Task: estimate the MS-B86bl result for MgCaSTe (Amm2, No. 38).
Answer: reciprocal of the direction-averaged inverse hole effective mass 0.402 m0

Task: estimate the AM05 result for BaCuTiH6 (F-43m).
Answer: magnetic moment 0.11 μB per atom

Q: What does r2SCAN+rVV10 give for copper monotelluride (P4/nmm, No. 129)?
A: The average DOS within approximately ±0.2 eV of the Fermi level is 0.504 states/eV per atom and the mean magnitude of the group velocity on the Fermi surface is 5.893 10⁵ m/s.

Task: estimate the r2SCAN result for tetragonal calcium titanate perovskite (-1.5% uniaxial strain along [110]).
Answer: strain-induced change in total energy 2.411 meV atom⁻¹ and σ (uniaxial, tension positive) -4.678 GPa

Task: estimate the r2SCAN result for Sr2ZrPdO6 (Fm-3m, No. 225) (remark: doubtful).
Answer: electron effective mass m* 0.38 m0

Task: estimate the PBEsol result for platinum difluoride (P42/mnm, No. 136) (on the lattice of NiF2) (remark: doubtful: a missing or small moment may come from starting with too little spin, or none).
Answer: average DOS within approximately ±0.2 eV of the Fermi level 0.581 states/eV per atom

Q: What does PBEsol give for Zr3TiAs4 (P3m1, No. 156) (at 2.5 GPa)?
A: The theoretical band gap Eg is 0.00 eV.

Task: estimate the PBEsol result for Heusler FeCo2Ge.
Answer: magnetic moment 1.34 μB per atom
In the lab, it shows a saturation moment per atom of 1.525 μB (polycrystal, magnetometry).

Q: What does SCAN give for TaRu (P4/mmm, No. 123)?
A: The reflectivity at 589 nm is 50.18 %, the refractive index at 589 nm is 3.938, the optical constant k at λ = 589 nm is 2.689, the refractive index at 193 nm is 1.858 and the optical constant k at λ = 193 nm is 3.278.

Task: estimate the rVV10 result for InSnCrF6 (P3).
Answer: mean atomic volume 16.0 Å3/atom

Task: estimate the HSE06 result for YAlO2S (P4mm, No. 99) (-3.6% biaxial strain in the (001) plane).
Answer: mean atomic volume 13.8 Å3/atom

Task: estimate the PBEsol result for Cu2CdGeS2Te2 (Ama2, No. 40).
Answer: mean atomic volume 23.5 Å3/atom